ordered Mg₀.₂₅Zn₀.₇₅O (P3m1), uniaxial ε_[0001] = -3%, ε⊥ = 0 / DFT-PBE (remark: without LO-TO splitting) / highest-frequency Γ mode without LO–TO splitting: 583 cm^-1
InAsNi₂O₆ (R3) / DFT-PBEsol / lowest zone-center optical phonon frequency (negative if imaginary): 146.2 cm^-1
magnesium silicon nitride (P3m1) / DFT (LDA) / E_form: -1.12 eV per atom
rock salt niobium mononitride / DFT-PBEsol / density of states within about 0.2 eV of the Fermi energy: 0.479 states/eV per atom / modulus of rigidity (Hill average): 136.9 GPa / VRH Young's modulus: 361.6 GPa / elastic stiffness constant C11: 714.9 GPa / elastic stiffness constant C12: 146.4 GPa / elastic stiffness constant C44: 79.94 GPa [measured: shear modulus 165 GPa (Voigt average of elastic constants measured by neutron scattering), Young's modulus 400 GPa (sound velocity), C11 608 GPa (295 K, neutron scattering), C12 134 GPa (295 K, neutron scattering), C44 117 GPa (295 K, neutron scattering)]
Bi₂As₄Se₆Te₃, sheet / DFT-r2SCAN / electron affinity (EA): 4.89 eV
scandium orthoniobate (P4̄m2) / rSCAN / mh* (harmonic average over directions): 1.267 m_0
HfSn2SiO8 (P3m1) / PW91 / mh* (harmonic average over directions): 2.877 m_0
WTiGe₂ (Pmm2) / PET-MAD-S 1.6 (machine-learned potential) / B0: 149 GPa